NbZrTaS₆ (niobium zirconium tantalum sulfide) (P3m1) by DFT-r2SCAN => calculated band gap 0.00 eV
BaBiO₂Cl (Cmcm), (001) biaxial strain, ε_∥ = +2%, ε_⊥ = 0 by DFT (LDA) (remark: without LO-TO splitting) => highest zone-center phonon frequency 555 cm⁻¹
MgSn₅O₆ (magnesium tin oxide) (Cm) by vdW-DF (remark: doubtful: it includes the strain energy of another functional's geometry) => formation energy -1.47 eV per atom
fluorite CdF₂, (111) plane strained biaxially by +0.8% by PBE+D3 => volume 13.7 Å³ per atom [experimental value: unstrained CdF2 (Fm-3m): volume = 13.03 Å³/atom (diffraction)]